At the PBEsol level, ordered Mg₀.₂₅Zn₀.₇₅O (No. 25) shows a mean atomic volume of 11.8 Å^3/atom.

According to rigid-ion Morse (force field), Ba2SrTi3O9 (Cmmm) (at 8 GPa) has a mean atomic volume of 12.0 Å^3/atom.

According to PET-OMat-S (machine-learned potential), NaBaZrBiO6 (F-43m) has a mean atomic volume of 15.0 Å^3/atom.

At the PBE+D3(BJ) level, AlBSb₂ (No. 38) shows a mean atomic volume of 21.7 Å^3/atom.

At the PBE+D3(BJ) level, InB₃N₃As (No. 25) (under 2 GPa) shows a mean atomic volume of 16.4 Å^3/atom.

At the MACE-MPA-0 (machine-learned potential) level, H₃AlO₃ (No. 19) shows a mean atomic volume of 6.9 Å^3/atom. Measurements on H3AlO3 (P21/c) find a volume of 7.39 Å³/atom (diffraction).

According to PBEsol, NaLaTi2O6 (I-42m) (at 8 GPa) has a mean atomic volume of 10.9 Å^3/atom.

At the r2SCAN level, A-type Sc₂O₃ shows a mean atomic volume of 11.1 Å^3/atom. Experimentally, Sc2O3 (Ia-3) has a volume of 11.92 Å³/atom (diffraction).

At the SevenNet-0 (machine-learned potential) level, ordered ScIn₀.₅Ga₀.₅O₃ (No. 164) shows a mean atomic volume of 12.6 Å^3/atom.

According to PET-MAD-S 1.6 (machine-learned potential), InGaO3 (Cm) has a mean atomic volume of 12.1 Å^3/atom. Measurements on InGaO3 (P63/mmc) find a volume of 11.42 Å³/atom (diffraction).

At the GFN1-xTB (tight binding) level, In₃P₂As (No. 8) (Cm ordering, 44% unlike pairs) shows a mean atomic volume of 27.0 Å^3/atom.

According to GFN1-xTB (tight binding), SiGe (Cm) has a mean atomic volume of 23.1 Å^3/atom.

According to MACE-MPA-0 (machine-learned potential), Fe7Pd (Im-3m) has a mean atomic volume of 12.4 Å^3/atom.

According to PET-OMAD-S+D3(BJ) (machine-learned potential), MoSSe (P-6m2) (+3.6% biaxial strain in the (0001) plane) has a mean atomic volume of 18.3 Å^3/atom.

At the LDA level, lithium gold fluoride (LiAuF₆) (No. 148) (+1.6% (0001) biaxial strain) shows a mean atomic volume of 10.7 Å^3/atom.

According to PBE, Ba₂ScTe₃F (No. 107) (under 3 GPa) has a mean atomic volume of 33.3 Å^3/atom.